Calculated properties

Task: estimate the GW (G₀W₀@PBEsol) result for trigonal W2S3Se in P3m1, #156.
Answer: calculated E_gap 1.16 eV

Task: estimate the DFT (PBEsol) result for tetragonal magnesium tin titanium oxide (Mg2SnTiO6) in P4mm, #99.
Answer: calculated E_gap 2.43 eV

Q: What does r²SCAN+rVV10 give for BiSbSe3 in Cm?
A: The calculated E_gap is 0.34 eV.

Q: What does PW91 give for hexagonal Ru6Ge2Si in P-6, #174 (+1% isotropic strain within the (0001) plane)?
A: The calculated E_gap is 0.00 eV.

Task: estimate the RPBE result for orthorhombic tin germanide (SnGe9) in Imm2, #44.
Answer: calculated E_gap 0.00 eV
When Ge0.9Sn0.1 (alloy, Fd-3m) is measured, the smallest direct gap is 0.53 eV (film, 59 nm, 82 K, photovoltage spectroscopy).

Q: What does SCAN give for ilmenite NaSbO3 in R-3?
A: The calculated E_gap is 3.10 eV.
As measured, NaSbO3 (R-3) has a band gap of 3.6 eV (ilmenite).

Task: estimate the hybrid DFT (HSE06) result for trigonal Al3As2Sb in P3m1, #156 (+1.5% isotropic strain within the (10-10) plane).
Answer: calculated E_gap 1.28 eV

Q: What does hybrid DFT (HSE06) give for rhombohedral gallium aluminum oxide (GaAlO3) in R3c, #161?
A: The calculated E_gap is 5.42 eV.
Measurements on GaAlO3 (alloy, R-3c) find a band gap of 6.45 eV (film, XPS energy-loss onset).

Task: estimate the DFT (PBE) result for InSn in P63/mmc.
Answer: calculated E_gap 0.00 eV
When InSn (phase not stated) is measured, the band gap is 0 eV (a metal, no gap).

Task: estimate the DFT (PBE) result for Y2MnFeO6 in P-6m2 (remark: not the ground state).
Answer: calculated E_gap 0.00 eV

Task: estimate the HSEsol result for orthorhombic cesium copper iodide (CsCu2I3) in Cmcm, #63.
Answer: calculated E_gap 3.33 eV

Task: estimate the GW (G₀W₀@PBE) result for WMoTe4 in Cm (at 4 GPa).
Answer: calculated E_gap 0.74 eV

Q: What does revPBE+D3(BJ) give for cubic rubidium potassium aluminum fluoride (Rb2KAlF6) in Fm-3m, #225?
A: The calculated E_gap is 6.73 eV.

Q: What does GFN1-xTB (tight binding) give for a two-dimensional (2D) nanosheet of MoW3S2Se6 (-1.5% in-plane biaxial strain)?
A: The calculated E_gap is 1.94 eV.

Task: estimate the mBJ result for zinc-blende SiGe in F-43m.
Answer: calculated E_gap 1.19 eV
In experiments on Si0.5Ge0.5 (alloy, amorphous), the optical gap is 1.45 eV (film, hydrogenated a-Si,Ge:H, about 50 at.% Ge, glow discharge, Tauc plot).

Q: What does PBE0 give for rhombohedral Na3AsS3 in R3c, #161?
A: The calculated E_gap is 3.80 eV.

Task: estimate the PBE0@PBE result for Ga6P3As2Sb in Cm.
Answer: calculated E_gap 1.69 eV

Task: estimate the HSE06@PBE result for orthorhombic GeSiO4 in Imm2, #44.
Answer: calculated E_gap 6.16 eV

Q: What does PBE0@PBE give for monoclinic Na5InSe2S2 in P21, #4 (uniaxial ε_[001] = +1%, ε⊥ = 0)?
A: The calculated E_gap is 3.34 eV.

Task: estimate the GW (G₀W₀@PBE) result for rhombohedral strontium aluminum titanium oxide (SrAl2TiO6) in R32, #155.
Answer: calculated E_gap 3.38 eV

Q: What does RPBE give for trigonal nickel tin sulfide (NiSnS2) in P-3m1, #164?
A: The calculated E_gap is 0.00 eV.

Q: What does DFT-LDA give for tetragonal HfTiGe2O8 in I-4, #82?
A: The calculated E_gap is 2.52 eV.

Task: estimate the optB88-vdW result for orthorhombic Pd2Au intermetallic in Cmcm, #63 (8 GPa).
Answer: calculated E_gap 0.00 eV

Task: estimate the PBE+D3(BJ) result for BiNbC2 in P63mc.
Answer: calculated E_gap 0.33 eV

Task: estimate the GW (G₀W₀@PBE) result for cubic BAs (shear strain of +1.12% between the [110] and [001] directions).
Answer: calculated E_gap 1.72 eV
Experiment gives unstrained BAs (zincblende, F-43m) a band gap of 1.82 eV.

Q: What does HSE06@PBE give for orthorhombic barium lead tin oxide (BaPbSn2O6) in Pmm2, #25 (4 GPa)?
A: The calculated E_gap is 2.62 eV.

Q: What does RPBE give for rhombohedral AuCuSn2 intermetallic in R3, #146 (+2% (0001) biaxial strain, out-of-plane dimension fixed)?
A: The calculated E_gap is 0.00 eV.

Q: What does DFT (r2SCAN) give for BaZnGeSb2 in P-6m2?
A: The calculated E_gap is 0.00 eV.

Q: What does DFT (PBEsol) give for monoclinic Y2Al3BN6 in Cm, #8?
A: The calculated E_gap is 2.03 eV.

Q: What does AM05 give for rhombohedral InGaNAs in R3m, #160 (-1.2% isotropic strain within the (0001) plane)?
A: The calculated E_gap is 0.00 eV.

Task: estimate the DFT (PBE) result for tetragonal potassium lanthanum titanium oxide (KLaTi2O6) in P4/mmm, #123.
Answer: calculated E_gap 1.97 eV

Q: What does DFT-LDA give for orthorhombic tantalum niobium carbide (Ta3NbC4) in Cmmm, #65?
A: The calculated E_gap is 0.00 eV.